Computed values

* V5MnRu6 intermetallic (Cmmm): PET-OMat-S (machine-learned potential) (remark: not the ground state; without LO-TO splitting) highest phonon wavenumber at q = 0 (without LO–TO splitting) 285 cm-1
* Rb2NiCl5 (I4mm), S substituting for Cl (site 2 of 2), 1 in 20: DFT (PBEsol) total spin magnetic moment of the cell 5 μ_B, largest local magnetic moment (spin contribution) 0.656 μ_B
* Sc5Si3 (scandium silicide) (P63/mcm), Bi atom occupying a Sc lattice site (8-fold site), 3.33% Bi substitution: DFT (r2SCAN) electronic density of states near the Fermi level (within about 0.4 eV) 0.612 states/eV per atom
* HfZrMoRh (F-43m), neutral Rh-on-Zr antisite, 32-atom cell: DFT-LDA electronic density of states near the Fermi level (within about 0.4 eV) 0.768 states/eV per atom
* ScBi2SbTe6 (Pm), atomically thin sheet, 1 monolayer: HSE06+D3 (remark: doubtful) electron affinity (EA) 4.30 eV
* ordered NiSe0.5S1.5 (P-3m1): rVV10 bulk modulus B 63 GPa
* TiTa2 intermetallic (I4/mmm), (110) slab, 11.6 Å thick: CHGNet 0.3.0 (machine-learned potential) surface energy γ 1.66 J m⁻²
* (010)-oriented Hg3SSe2 surface (Cc), 19.3 Å thick: BEEF-vdW IP 5.60 eV
* TiSn2S2Se4 (P-3m1), I substituting for Se (next to 3 Ti), 1 in 16: r2SCAN+D3(BJ) (remark: doubtful) calculated widest gap in the density of states around EF 0.349 eV
* SrZn2Ge2 (P4/nmm), (100) surface, 4.3 Å film: HSE12s calculated band gap 0.00 eV; vs experiment: bulk SrZn2Ge2 (I4/mmm): band gap 0 eV (metallic, no gap)
* ordered Cs0.25Rb0.25K0.5Cl (P2/m), neutral Rb antisite on the Cs site, 32-atom supercell, referenced to the pure elements: MACE-MPA-0+D3(BJ) (machine-learned potential) formation energy -0.03 eV
* Y8CTe4Se3 (R-3m), neutral Y vacancy (13-fold site), 32-atom cell, from the pure elements: DFT (PBEsol) formation energy 2.04 eV
* Nb3VMo2Al2 intermetallic (C2): DFT (r2SCAN) theoretical density 7.451 g/cm^3, average nearest-neighbour interatomic distance 2.581 Å, unit-cell edge length a 7.130 Å, unit cell dimension b 7.178 Å, length of lattice vector c 5.012 Å, angle β between the conventional lattice vectors a and c 90.39 degrees
* ScGe2 (scandium germanide) (Cmcm), (001) slab, 7.6 Å thick: MACE-MPA-0 (machine-learned potential) surface energy γ 1.11 J m⁻²
* Ta3WIr4 intermetallic (Pmmm), Au atom occupying an Ir lattice site (next to 4 Ir, 6 Ta and 2 W), site fraction 1/16: r2SCAN+SOC (remark: doubtful: it includes the strain energy of another functional's geometry) energy of substitution 1.12 eV
* Ta2NbMoS8 (tantalum niobium molybdenum sulfide) (Pmm2), neutral S vacancy (next to 1 Nb and 2 Ta), 24-atom simulation cell: HSE06+D3(BJ) electronic density of states near the Fermi level (within about 0.4 eV) 0.286 states/eV per atom
* LaIrGe (lanthanum iridium germanide) (P63/mmc), (11-20) slab, 4.3 Å thick: r2SCAN+SOC (remark: doubtful: it includes the strain energy of another functional's geometry) surface energy γ 1.16 J m⁻²
* RuPt2 (I4/mmm), (001) surface, 11.7 Å film: DFT (r2SCAN) average nearest-neighbour interatomic distance 2.671 Å, distance between the top and bottom atomic planes of the slab 9.543 Å, minimum atomic pair distance r_min 2.650 Å
* Hf2Co4Ga3 intermetallic (C2/m), (010) slab, 8.6 Å thick: hybrid DFT (HSE06) electronic density of states near the Fermi level (within about 0.2 eV) 0.192 states/eV per atom, spin polarisation near the Fermi level 84.62 %, largest local magnetic moment (spin contribution) 1.752 μ_B
* ScFeAl2 intermetallic (P4/mmm), (110) slab, 6.2 Å thick: DFT (r2SCAN) calculated band gap 0.00 eV
* Hf3TaNb2C6 (hafnium tantalum niobium carbide) (C2/m), (010) slab, 4.8 Å thick: HSE12s calculated band gap 0.00 eV
* ZrSnSe4 (zirconium tin selenide) (Imm2), atomically thin sheet, 2-layer: hybrid DFT (HSE06) calculated band gap 0.72 eV
* BaLa3In2 intermetallic (Pmc21), Sn atom occupying an In lattice site (10-fold site), site fraction 1/8: MS-PBEl electronic density of states near the Fermi level (within about 0.4 eV) 1.016 states/eV per atom
* SrLaAsSe (R3m), Bi substituting for Se, 1 in 7: r2SCAN0 largest local magnetic moment (spin contribution) 0.304 μ_B
* Co2Ag intermetallic (P-3m1), (10-10) slab, 6.8 Å thick: DFT (PBEsol) surface energy γ 1.54 J m⁻²
* Sc4As3Te (P63/mmc), Bi substituting for As (site 1 of 2), 4.17% Bi: DFT (r2SCAN) unit-cell edge length a 3.951 Å, length of lattice vector c 25.87 Å, ⟨d⟩ from the doped site to its 6 NNs 2.879 Å, volume change per atom 0.948 %
* Sn7Ge2Si5 (R3m), Al atom occupying a Ge lattice site (next to 1 Si and 3 Sn), site fraction 1/6: rev-vdW-DF2 (remark: doubtful: it includes the strain energy of another functional's geometry) energy of substitution 0.18 eV
* Ti3VAl2C2 (titanium vanadium aluminum carbide) (P-3m1), P atom occupying a C lattice site (site 3 of 3), 8.33% P substitution: hybrid DFT (HSE06) electronic density of states near the Fermi level (within about 0.4 eV) 0.336 states/eV per atom
* Zr4CO (Pnc2), neutral Zr vacancy (next to 2 C and 1 O), 24-atom supercell, referenced to the pure elements: optPBE-vdW (remark: doubtful: it includes the strain energy of another functional's geometry) formation energy 3.67 eV
* In6Se5S (P3m1), P substituting for S, 1 in 4: HSE06+D3(BJ) (remark: doubtful: it includes the strain energy of another functional's geometry) energy of substitution 2.12 eV
* Ni6In2N (Fm-3m), neutral In vacancy, 36-atom cell: r2SCAN+rVV10 (remark: doubtful: the average over energy may be far from the value at the Fermi level itself, and can even change the other way) electronic density of states near the Fermi level (within about 0.4 eV) 0.601 states/eV per atom
* Ba5Ag3 intermetallic (Fmmm), neutral He interstitial defect, 32-atom simulation cell: DFT (r2SCAN) electronic density of states near the Fermi level (within about 0.4 eV) 0.958 states/eV per atom